With diffusion Monte Carlo on cohesion (with LDA's fixed nodes, against r2SCAN), we obtain for RbAsF6 in R-3 a correction by diffusion Monte Carlo to the cohesive energy of 0.05 eV per atom.
With r2SCAN, we obtain for MnPt in P4/mmm a bulk modulus of 182 GPa.
With PBE, we obtain for BeB2C2 in P-4m2 a calculated band gap of 2.09 eV.
Calculations on quadruple perovskite CaCu3Fe4O12 in Im-3 with r2SCANh yield a magnetic moment of 0.65 μB per atom.
With PBE, we obtain for cadmium telluride in P4/nbm a volume of 41.7 Å³ per atom. As measured, CdTe (F-43m) has a volume of 34.01 Å³/atom (diffraction).
Calculations on Bi4CuCoO8 in P4cc with r2SCAN+U yield a magnetic moment of 0.14 μB per atom.
With r2SCAN+U+rVV10, we obtain for ScCrF5 in C2/c (remark: the magnetic order is undecided) a largest atomic moment of 3.05 μB, a magnetisation of 0.00 T and a lead of parallel spins over the best other order of 0.0 meV per magnetic atom.
Calculations on CsLuO2 in P6_3/mmc with r2SCANh yield a calculated least direct gap of 4.23 eV, a density of 8.02 g/cm³ and an energy above competing phases of 0 meV/atom. When CsLuO2 (phase not stated) is measured, the density is 7.8 g/cm³.
With r2SCAN+rVV10, we obtain for RbMnSe2 in I-4m2 a magnetic moment of 1.00 μB per atom.
Calculations on KHg2 in Fd-3m with r2SCAN yield a volume of 29.9 Å³ per atom. Measurements on KHg2 (Imma) find a volume of 30.55 Å³/atom (diffraction).
Calculations on V3O2 in P2_1/m with r2SCAN yield a density of 5.91 g/cm³, an energy above competing phases of 19 meV/atom, a cohesive energy of 5.73 eV/atom and a states at Fermi level of 0.21 per eV per atom.
With r2SCAN, we obtain for wurtzite LiF in P63mc an electronic permittivity by r2SCAN of 1.83. In experiments on LiF (phase not stated), the electronic permittivity is 1.92 (square of refractive index, labelled sodium D line).
With r2SCAN+U, we obtain for Sr2GaO3Cl in P4/nmm (NSP calculation) a volume of 15.7 Å³ per atom.
Calculations on Zn2PbSb2 in I4cm with r2SCAN yield a density of 7.47 g/cm³, an energy above competing phases of 24 meV/atom, a cohesive energy of 2.20 eV/atom and a states at Fermi level of 0.212 per eV per atom.
With r2SCAN+rVV10, we obtain for SrCaLaI7 in C2/m a volume of 67.2 Å³ per atom.
Calculations on TiNbBO in Cmcm with PBE yield a calculated band gap of 0.00 eV.
With PBE, we obtain for Sc3Ti2GeSi4 in Cmcm a volume of 17.0 Å³ per atom.
Calculations on Pb3S2I2 in C2/m with HSEsol yield a calculated least direct gap of 1.85 eV, a calculated band gap with spin-orbit coupling of 1.28 eV, a density of 6.52 g/cm³ and an energy above competing phases of 13 meV/atom.
Calculations on Li2HfN2 in P6_3mc with r2SCAN yield a density of 7.20 g/cm³ and a cohesive energy of 5.00 eV/atom.
With HSE06, we obtain for cesium hexafluoroplatinate(IV) in P-3m1 a calculated band gap of 4.96 eV.
Calculations on CsAgSiCl6 in P-1 with r2SCAN+rVV10 yield a formation energy of -1.49 eV per atom.
With optB86b-vdW, we obtain for AuPS4 in P-1 a density of 3.90 g/cm³ and an energy above competing phases of -22 meV/atom.
With r2SCAN, we obtain for SrFe2P2 in I4/mmm a largest atomic moment of 2.43 μB, a magnetisation of 0.00 T, a size of the spin polarisation at Fermi level of 0.0 % and a lead of parallel spins over the best other order of -168.6 meV per magnetic atom.
With r2SCAN, we obtain for Mo2ZnN in P-6m2 a bulk modulus of 204 GPa.
With HSE06, we obtain for Y2Bi3O6I3 in Fmm2 a calculated band gap of 2.85 eV.
With r2SCAN, we obtain for NaCo4O8 in I4/m a formation energy of -1.33 eV per atom.
With r2SCAN, we obtain for IrSeBr in Pnma an electronic permittivity by r2SCAN of 13.35.
With r2SCAN, we obtain for K2SnSe3 in P-1 a formation energy of -1.05 eV per atom.
With PBE, we obtain for Sc2Ti3C5 in C2/m a shear modulus of 130.4 GPa and a Young's modulus of 323 GPa.
With r2SCAN+rVV10, we obtain for LaAlI in P-3m1 a largest atomic moment of 0.06 μB, a magnetisation of 0.02 T and a size of the spin polarisation at Fermi level of 18 %.
Calculations on ordered BSe0.25S0.75 in R3m with HSE06 yield a calculated band gap of 2.81 eV.
Calculations on C15 LaPt2 in Fd-3m with PBE yield a volume of 20.3 Å³ per atom. In experiments on it, the volume is 19.58 Å³/atom (diffraction).